DFT results

With MS2, we obtain for orthorhombic Ta$_{2}$O$_{5}$ (Cmmm) (uniaxial strain ε = +3% along [001]) a calculated band-gap energy of 2.15 eV. Experimentally, unstrained Ta2O5 (phase not stated) has a band gap of 3.9 eV.
With PBE+D3(BJ), we obtain for rhombohedral GaBSb$_{2}$ (R3m) a calculated band-gap energy of 0.00 eV.
With GW (G₀W₀@PBE), we obtain for orthorhombic BrF$_{3}$ (Cmc2$_{1}$) a calculated band-gap energy of 5.13 eV.
Calculations on HfZrN2 (Pmma) with GGA-PBE yield a calculated band-gap energy of 0.00 eV.
Calculations on tetragonal CoNiCu (I4mm) (under biaxial strain of +1% in the (100) plane) with GGA-PBEsol yield a calculated band-gap energy of 0.00 eV.
Calculations on hexagonal TaFeGe (P$\bar{6}$2m) with r²SCAN yield a calculated band-gap energy of 0.00 eV.
With GLLB-SC, we obtain for monoclinic Ta$_{2}$NbVO$_{10}$ (Pm) (external pressure of 4.5 GPa) a calculated band-gap energy of 2.91 eV.
Calculations on trigonal ScCu$_{2}$InO$_{4}$ (P$\bar{3}$m1) (under biaxial strain of -3% in the (0001) plane) with DFT-LDA yield a calculated band-gap energy of 0.45 eV.
With HSE, we obtain for YCdInO4 (R3m) a calculated band-gap energy of 2.52 eV.
With revPBE, we obtain for trigonal LaBiAl$_{2}$O$_{6}$ (P$\bar{3}$m1) a calculated band-gap energy of 2.31 eV.
With HSE06@PBE, we obtain for 4H-SiC (P63mc) (-3.6% biaxial strain in the (0001) plane, other dimensions held) a calculated band-gap energy of 2.92 eV. Experimentally, unstrained SiC (4H, P63mc) has a band gap of 3.26 eV (indirect).
With GGA-PBEsol, we obtain for monoclinic GaAlO$_{3}$ (Cm) (under biaxial strain of +0.75% in the (100) plane) a calculated band-gap energy of 3.06 eV. As measured, GaAlO3 (alloy, R-3c) has a band gap of 6.45 eV (film, XPS energy-loss onset).
With PBE+D3, we obtain for tetragonal RbLi2CuO2 (No. 107) a calculated band-gap energy of 2.51 eV.
With HSE06@PBE, we obtain for hexagonal SiO$_{2}$ (P6$_{2}$22) a calculated band-gap energy of 7.45 eV. Measurements on SiO2 (amorphous, fused silica) find a band gap of 9.0 eV (298 K).
Calculations on WRu2IrO8 (Imm2) (at 10 GPa) with DFT-LDA yield a calculated band-gap energy of 0.00 eV.
With GGA-PBE, we obtain for Mg5LaY4 (P4/mmm) (-1% uniaxial strain along [100]) a calculated band-gap energy of 0.00 eV.
Calculations on trigonal HfPI (P3m1) with HSE yield a calculated band-gap energy of 2.21 eV.
With GGA-PBEsol, we obtain for cubic VC (Fm$\bar{3}$m) (constrained to the TiC lattice) a calculated band-gap energy of 0.00 eV. Measurements on unstrained VC (NaCl type, Fm-3m) find a band gap of 0 eV (a metal, no gap).
With GW (G₀W₀@PBE), we obtain for InAl2AsSb2 (Cm) a calculated band-gap energy of 1.17 eV.
With GGA-PBEsol, we obtain for rhombohedral CuNiSeTe (R3m) (external pressure of 8 GPa) a calculated band-gap energy of 0.00 eV.
Calculations on cubic K$_{2}$TaBiO$_{6}$ (Fm$\bar{3}$m) with DFT-LDA yield a calculated band-gap energy of 0.71 eV.
With GFN1-xTB (tight binding), we obtain for trigonal ordered W$_{0.5}$Mo$_{0.5}$SSe (P3m1) (uniaxial strain ε = -2% along [11$\bar{2}$0]) a calculated band-gap energy of 0.27 eV. Experimentally, W0.5Mo0.5SSe (alloy, P63/mmc) has an optical gap of 1.74 eV (nanostructure, UV-Vis absorbance).
Calculations on cubic RuCoAl$_{2}$ (Fm$\bar{3}$m) (uniaxial strain ε = -1.6% along [111]) with GGA-PBE yield a calculated band-gap energy of 0.00 eV.
Calculations on NaLi2H3 (P-3m1) (-2% uniaxial strain along [11-20]) with HSE yield a calculated band-gap energy of 4.73 eV.